Calculated properties

monoclinic WSrO$_{4}$ [P2/c], (010) surface plane, 17.3 Å film | DFT (PBEsol) | surface energy 0.51 J/m²
LiLuS2 [I41/amd], (001) surface, 8.1 Å film | hybrid DFT (HSE06) | ionization potential 5.58 eV
Ga3AlAs4 [P3m1], Bi substituting for As (site 1 of 4), 1 in 16 | DFT (r2SCAN) | substitution energy 1.43 eV
orthorhombic Cu$_{3}$Ba$_{2}$O$_{5}$ [Cmmm], (100) surface plane, 4.0 Å film | DFT (r2SCAN) | surface energy 0.82 J/m²
hexagonal Mn$_{2}$Te$_{3}$ [P6$_{3}$/mcm] | DFT (PBEsol) | elastic Debye temperature 249.2 K
monoclinic Cs$_{4}$Sb$_{2}$O$_{5}$ [Cm] | DFT (PBEsol) | volume 26.6 Å³ per atom
rhombohedral ordered SnS$_{0.2}$Te$_{0.8}$ [R$\bar{3}$m] | TASK | calculated smallest direct gap 0.267 eV
triclinic VO$_{2}$ [P$\bar{1}$], (100) surface plane, 4.6 Å film | hybrid DFT (HSE06) | largest spin moment on one atom 0.806 μB
tetragonal Cd$_{8}$PS$_{5}$Te$_{2}$ [P$\bar{4}$2m], far pair | DFT (LDA) | largest spin moment on one atom 0.000 μB
chalcopyrite AlAgSe$_{2}$, substitutional indium impurity at the silver site, 1 in 8 | DFT (r2SCAN) | calculated widest gap near the Fermi level 0.686 eV | calculated gap between filled and empty levels 0.172 eV [observed: undoped AlAgSe2 (I-42d): band gap 2.7 eV (powder, diffuse reflectance)]
rhombohedral InTi$_{2}$S [R$\bar{3}$m], substitutional bromine impurity at the sulfur site, 14.3% Br | hybrid DFT (HSE06) | density of states within about 0.4 eV of the Fermi level 0.622 states/eV per atom
Ga$_{2}$RaBr$_{6}$, free-standing 2D crystal | HISS | electron affinity 2.87 eV
MnCaCl4, Cr_Mn in a sheet, 1/6 substitution | HISS | calculated widest gap near the Fermi level 4.867 eV | calculated gap between filled and empty levels 4.867 eV | net spin moment of the cell 29 μB | largest spin moment on one atom 4.669 μB
hexagonal AuSrP [P$\bar{6}$m2], substitutional barium impurity at the strontium site (site 1 of 2), 1 in 12 | PET-OMat-S (machine-learned potential) | substitution energy 0.17 eV
chalcopyrite BeGeN$_{2}$, (110) surface plane, 8.9 Å film | DFT (PBEsol) | electron affinity 3.95 eV
trigonal La$_{2}$Mg$_{6}$Si$_{3}$ [P31m], neutral silicon-site vacancy, 66-atom cell, from the pure elements | r2SCAN+SOC (remark: doubtful: it includes the strain energy of another functional's geometry) | defect formation energy 2.06 eV
tetragonal Bi$_{2}$Mg$_{2}$Ba [I4/mmm], neutral barium-site vacancy, 45-atom cell, from the pure elements | vdW-DF3-opt2 (remark: doubtful: it includes the strain energy of another functional's geometry) | defect formation energy 3.06 eV
orthorhombic VBa$_{2}$N$_{3}$ [Cmcm], neutral vanadium-site vacancy, 36-atom cell, from the pure elements | hybrid DFT (HSE06) (remark: doubtful: it includes the strain energy of another functional's geometry) | defect formation energy 12.14 eV
cubic PtPdTa$_{6}$ [Pm$\bar{3}$] | EAM (force field) | transverse speed of sound in a polycrystal 1.774 km/s | elastic Debye temperature 226.2 K
monoclinic NbYO$_{4}$, substitutional tin impurity at the niobium site, 1 in 4 | DFT (r2SCAN) | lattice constant a 7.138 Å | lattice constant b 10.97 Å | lattice constant c 5.130 Å | mean distance from the doped site to its 4 nearest neighbours 1.987 Å | change in volume per atom 0.805 %
SrPd4In6 [I-42m], (100) surface, 10.5 Å film | DFT (PBEsol) | calculated band gap 0.00 eV
orthorhombic NiCo [Pnma], (010) surface plane, 7.9 Å film | r2SCAN+rVV10 | density of states within about 0.2 eV of the Fermi level 0.782 states/eV per atom | spin polarisation near the Fermi level -62.43 % | largest spin moment on one atom 2.050 μB
tetragonal Bi$_{4}$Sc$_{5}$Se [I4/mmm], (100) surface plane, 8.3 Å film | hybrid DFT (HSE06) (remark: doubtful: it includes the strain energy of another functional's geometry) | surface energy 0.91 J/m²
Cd3Hg2STe4 [R3m], (11-20) surface, 9.0 Å film | DFT (PBEsol) | calculated band gap 1.10 eV